SevenNet-l3i5 (machine-learned potential) gives CdHg4Te5 (Imm2, orthorhombic) an arithmetic mean of the Voigt and Reuss shear moduli of 12.06 GPa, an aggregate Young's modulus Y (VRH) of 32.31 GPa, a Voigt-Reuss-Hill Poisson ratio ν_VRH of 0.340, a longitudinal wave velocity of the polycrystalline aggregate of 2.666 km s⁻¹, a shear sound speed (polycrystalline) of 1.312 km s⁻¹ and a θD^el of 131.9 K. In experiments on Hg0.8Cd0.2Te (alloy, F-43m), the Young's modulus is 48.1 GPa (single crystal, (111) face, Bridgman-grown).

PBEsol gives cubic CsPbBr3 (Pm-3m) an incompressibility of 22 GPa. In experiments on CsPbBr3 (Pnma), the bulk modulus is 15.5 GPa.

PET-MAD-S 1.6 (machine-learned potential) gives MgZr (P-6m2, hexagonal) a frequency of the lowest Γ-point optical mode (negative values denote imaginary frequencies) of 102.9 cm^-1.

HSE06@PBE gives MgZnO2 (P3m1, trigonal) (-2.4% [11-20] uniaxial strain, lateral dimensions fixed) a calculated E_gap of 3.49 eV. Experiment gives MgZnO2 (alloy, P63mc) a band gap of 4.5 eV (film).

r2SCAN gives Cs2S3 (Cmc21, orthorhombic) an average volume per atom of 35.2 A^3/atom. Measurements on Cs2S3 (Cmc21) find a volume of 34.21 Å³/atom (diffraction).

SevenNet-0 (machine-learned potential) gives HfZrGeSnO8 (I-4, tetragonal) an elastic stiffness c11 of 234.3 GPa, an elastic stiffness c12 of 285.5 GPa, an elastic stiffness c13 of 123.4 GPa, an elastic stiffness c33 of 292.0 GPa and an elastic stiffness c44 of 21.36 GPa.

PBEsol gives Sn2N2S (P63/mmc, hexagonal) a D_calc of 6.632 g cm⁻³, an average distance from each atom to its closest neighbor of 2.267 Å, a length of lattice vector a of 3.558 Å, a c of 13.59 Å and a mean bond length between the Sn site and its 4 nearest neighbours of 2.182 Å.

PBEsol gives FePd3 (Pm-3m, cubic) (same cell size and shape as FeNi3) a net magnetization of 0.93 μ_B/atom. When unstrained FePd3 (Cu3Au type, Pm-3m) is measured, the saturation moment per atom is 1 μB (approximate value).

PBE gives GaAlBi2 (P-4m2, tetragonal) (uniaxial [001] strain of -1%) (remark: doubtful; without LO-TO splitting) an ω_max(Γ) of 272 cm^-1.

PBE predicts that Ti2N2O (Cmc21, orthorhombic) (under +2.4% shear between [100] and [001]) has a calculated E_gap of 2.09 eV.

PBE predicts that Ge5SiN8 (F-43m) (+1.5% uniaxial strain along [001]) has a calculated minimum direct energy gap of 1.790 eV.

PBEsol+D3(BJ) gives Al2SbP (R3m, rhombohedral) (Pm ordered phase, 50% dissimilar pairs) (remark: doubtful: it includes the strain energy of another functional's geometry) a total energy with respect to the R3m-ordered phase of 0.011 meV atom⁻¹.

r2SCAN predicts that MgPb3 (Pm-3m, cubic) (remark: doubtful) has a DOS near EF (about ±0.2 eV) of 0.303 states/eV per atom.

MACE-MPA-0 (machine-learned potential) gives ZrCu2Al (Fm-3m) (on the lattice of ZrCu2Cd) a longitudinal wave velocity of the polycrystalline aggregate of 5.079 km s⁻¹, a shear sound speed (polycrystalline) of 2.870 km s⁻¹ and a θD^el of 372.8 K.

r2SCAN predicts that Au2MnO3 (Pmmn, orthorhombic) has a maximum local spin moment of 4.510 μ_B.

MACE-MPA-0 (machine-learned potential) gives Ru (Fm-3m) an average volume per atom of 14.0 A^3/atom. When Ru (P63/mmc) is measured, the volume is 13.55 Å³/atom (diffraction).

r2SCAN predicts that Li4MnCo3O8 (R-3m) has a net magnetization of 0.87 μ_B/atom.

HSE06 gives a sheet of HfVS3Se a calculated E_gap of 0.00 eV.

LDA predicts that Hf2Au (I4/mmm, tetragonal) (under biaxial strain of -0.75% in the (001) plane) has a calculated E_gap of 0.00 eV.

r2SCAN predicts that Li5In4 (P-3m1, trigonal) has an average volume per atom of 19.2 A^3/atom.

r2SCAN gives a 2D form of NbWS4 a DOS near EF (about ±0.2 eV) of 0.409 states/eV per atom.

HSE06@PBE predicts that zinc-blende CdTe has a calculated E_gap of 1.35 eV. Experiment gives it a band gap of 1.47 eV (300 K).

PBEsol gives PtNi3Ge2Si2 (Pm, monoclinic) (uniaxial [010] strain of +1%) a longest Ge–X distance (X = first-shell neighbor) of 2.899 Å and an average Poisson strain of -0.403 %.

LDA gives calcium titanate-type MgAl2O4 a calculated E_gap of 5.08 eV.

r2SCAN+D3(BJ) gives PF5 (P63/mmc, hexagonal) (under +2.25% shear between [1-100] and [0001]) a strain energy of 0.092 meV atom⁻¹ and a shear stress component of 0.086 GPa.

PBEsol predicts that a sheet of PbSTe (remark: doubtful) has an electron work function of 5.36 eV.

PBEsol predicts that Mg3S2Se (P3m1, trigonal) has a formation enthalpy of -1.34 eV/atom.

PBE+D3(BJ) gives NbW3S8 (Pmm2, orthorhombic) a length of lattice vector a of 3.189 Å, a lattice parameter b of 11.98 Å, a c of 5.532 Å, a D_calc of 7.078 g cm⁻³ and an average distance from each atom to its closest neighbor of 2.413 Å.

PBEsol predicts that ScBi2FeO6 (R3, rhombohedral) (uniaxial [0001] strain of +1.2%) has a net magnetization of 0.50 μ_B/atom.

LDA gives CuAu-ordered InGaSb2 a D_calc of 5.790 g cm⁻³, an average distance from each atom to its closest neighbor of 2.682 Å, a length of lattice vector a of 4.423 Å, a c of 6.276 Å and a mean bond length between the Sb site and its 4 nearest neighbours of 2.713 Å.

SevenNet-l3i5 (machine-learned potential) gives Sn3SiO8 (P3m1) a frequency of the lowest Γ-point optical mode (negative values denote imaginary frequencies) of -180.0 cm^-1.

PBEsol gives Al4PAs2Sb (Pmm2) (+2.4% uniaxial strain along [100]) a length of lattice vector a of 4.163 Å, a lattice parameter b of 8.146 Å, a c of 5.651 Å, a D_calc of 3.557 g cm⁻³, an average distance from each atom to its closest neighbor of 2.449 Å and a min. Sb–1NN distance of 2.623 Å.